Calculated properties

formula	symmetry	case	theory	remark	average volume per atom [A^3/atom]	expt.
ordered Sr3Sn0.5Si0.5O	No. 123	m/n superlattice, m = 1, n = 1	N12	-	25	-
Cu6InTi	No. 11	m/n superlattice, m = 2, n = 2	r2SCAN	-	13	-
BCSc4	No. 115	m/n superlattice, m = 2, n = 2	r2SCAN	-	19	-
Co4FePt	No. 38	-	EAM (force field)	-	12	-
ordered Sr0.5Ca0.5F2	No. 129	m/n superlattice, m = 2, n = 2	PET-MAD-S 1.6 (machine-learned potential)	-	15	-
ordered Hg0.75Zn0.25Se0.25S0.25Te0.5	No. 156	m/n superlattice, m = 1, n = 1	MACE-MPA-0+D3(BJ) (machine-learned potential)	-	30	-
chalcopyrite AgGaS2	I-42d	-	r2SCAN	-	21	volume 21.30 Å³/atom (diffraction)
ordered ZrTe0.5Se0.5	No. 14	m/n superlattice, m = 2, n = 2	PBEsol	-	22	-
ordered Ge0.25Si0.75	No. 122	-	PBEsol	-	21	-
HfPd	P4/nmm	-	rSCAN	-	18	-
FeIr3	No. 221	-	SevenNet-0 (machine-learned potential)	not the ground state	14	-
Ag2AlGaO4	R-3m	2 + 2 superlattice	r2SCAN+D3(BJ)	-	11	-
Ba2GaNbO6	Fm-3m	-	SevenNet-0 (machine-learned potential)	-	14	-
Au2Ir3	No. 166	-	PBEsol	-	15	-
Al2Pd	No. 225	-	MACE-MPA-0 (machine-learned potential)	-	17	-
GeS2	No. 122	-	r2SCAN	-	24	volume 22.88 Å³/atom (diffraction)